SrMo<sub>5</sub>O<sub>8</sub> (P2<sub>1</sub>/c) was studied in r²SCAN, where its electronic contribution to the dielectric constant from r2SCAN equals 12.59.

Within r²SCAN, Y<sub>2</sub>N (R-3m) is found to have a formation energy from the elements of -1.2 eV/atom.

the Cu<sub>4</sub>MnS<sub>4</sub> (001) surface (I-42m) was studied in r²SCAN, where its γ<sub>surf</sub> equals 0.4 J m-2.

Within GGA-PBEsol, YNi<sub>4</sub>P<sub>2</sub> (P4<sub>2</sub>/mnm) is found to have a bulk modulus of 190 GPa.

Sr<sub>4</sub>Al<sub>6</sub>O<sub>12</sub>Te (I-43m) was studied in r²SCAN, where its shear modulus μ equals 39 GPa and its Young's modulus equals 101 GPa.

Y6As5S (C2/m) was studied in r²SCAN, where its cell volume per atom equals 24 Å³ per atom.

SnVO<sub>4</sub> (I4<sub>1</sub>md) was studied in r2SCAN+U, where its crystallographic density D<sub>x</sub> equals 5.90 g/cm3 and its energy above the convex hull of competing phases equals 40 meV per atom.

The (201) surface of Y₄AuTe₃ (#65) was studied in r2SCAN+rVV10, where its WF equals 3.2 eV.

ordered Cd<sub>0.2</sub>Zn<sub>0.8</sub>Te (P3m1) was studied in HSE, where its cell volume per atom equals 30 Å³ per atom.

Within HSE, Sr<sub>3</sub>W<sub>2</sub>O<sub>9</sub> (C2/c) is found to have a calculated E<sub>g</sub> (direct) of 4.45 eV, a calculated E<sub>g</sub>^SOC of 4.39 eV, a crystallographic density D<sub>x</sub> of 7.08 g/cm3 and an energy above the convex hull of competing phases of 29 meV per atom.

Within r2SCAN+rVV10, ScInSe<sub>3</sub> (Cmc2<sub>1</sub>) is found to have an electron DOS mass of 2.21 m_0, a density of states effective mass of holes m<sub>dh</sub> of 1.26 m_0, a smallest vertical gap to the next band up among states near the conduction band edge of 0.00 eV, an electron effective mass in the lightest direction of 0.25 m_0, an energy separation between the CBM and the opposite-spin conduction band edge of 0.00 eV and a splitting between the lowest and next conduction bands at the conduction band minimum of 0.00 eV.

Within r2SCAN with the gap of HSE06, with independent particles, TaBO<sub>4</sub> (I4<sub>1</sub>/amd) is found to have a largest principal refractive index at 633 nm of 2.17.

Within Meep, on r2SCAN, Sc5Se3 (Pnma) is found to have a wire-grid PER at 365 nm of 14.7 dB and a pass-axis transmittance of the wire grid at 365 nm of 62 %.

Cs<sub>4</sub>IrO<sub>5</sub> (I4) was studied in r²SCAN, where its shear modulus μ equals 12 GPa and its Young's modulus equals 31 GPa.

Bi<sub>4</sub>InSe<sub>7</sub> (P-3m1) was studied in r2SCAN+rVV10, for the best-conducting or the mean polarisation (remark: above a zero of ε1 at 0.35 eV that is too damped to count), where its first plasmon energy E<sub>p</sub> (best-conducting or mean polarisation) equals 16.33 eV.

Within AMSET without the carriers' screening of phonons (r2SCAN's bands fitted to HSE06's, with spin-orbit coupling), sulvanite-type Cu<sub>3</sub>TaTe<sub>4</sub> is found to have a thermoelectric power from AMSET for 10¹⁹ electrons/cm³ at 600 K of -515 μV/K and an inverse electron lifetime due to polar phonons in the impurity-free crystal at 600 K of 21.0 per ps.

La<sub>2</sub>Ni<sub>5</sub>Cu<sub>12</sub> (R-3m) was studied in r²SCAN, where its maximum local magnetic moment equals 0.34 μ_B, its saturation magnetic polarisation J<sub>s</sub> equals 0.04 T, its magnitude of the spin polarisation of the Fermi-level density of states equals 10 % and its E(lowest non-FM order) − E(FM) equals 5 meV per magnetic atom.

Within r²SCAN, Nd<sub>11</sub>Au<sub>4</sub>In<sub>9</sub> (Cmmm) is found to have a spectral width of the hyperbolic region of 0.00 eV, a CIELAB chroma C*<sub>ab</sub> of 1, a CIELAB L* of 79, a redness (a*) of 0.00, a CIELAB yellow-blue coordinate b* of -1 and a minimum ħω_p over polarizations of 1.41 eV.

LiAlSe2 (Pna21) was studied in HSE, where its calculated E<sub>g</sub> (direct) equals 4.18 eV. As measured, it has a band gap of 3.6 eV (powder, optical band gap).

Within r2SCAN+rVV10, BaMnS<sub>2</sub> (Pnma) is found to have a maximum local magnetic moment of 3.98 μ_B, a saturation magnetic polarisation J<sub>s</sub> of 0.00 T and an E(lowest non-FM order) − E(FM) of -163 meV per magnetic atom.

La4As3Se (Cmmm) (element: Se) was studied in r2SCAN, harmonic, where its minimum optical phonon frequency at q = 0 (r2SCAN, imaginary given as negative) equals 80 cm^-1, its highest Γ-point phonon frequency without LO-TO splitting (r2SCAN) equals 175 cm^-1, its lowest wavenumber of the cell-doubling phonons calculated with r2SCAN (negative if imaginary) equals 53 cm^-1, its r²SCAN minimum phonon frequency (negative if imaginary, otherwise set to 0) equals 0 cm^-1, its ω<sub>max</sub> (r2SCAN) equals 175 cm^-1 and its avg. phonon freq. (DFT, r2SCAN) equals 123 cm^-1.

Within r2SCAN+U, MnGa<sub>2</sub>O<sub>4</sub> (Imma) is found to have a bulk modulus of 192 GPa.

the Sr<sub>3</sub>Zn<sub>4</sub>Al<sub>2</sub> (40-1) surface (C2/m) was studied in r²SCAN, where its WF equals 3.0 eV.

Within DD-r2SCANH with spin-orbit coupling, perovskite SrBiO<sub>3</sub> is found to have a calculated electronic band gap of 1.3 eV.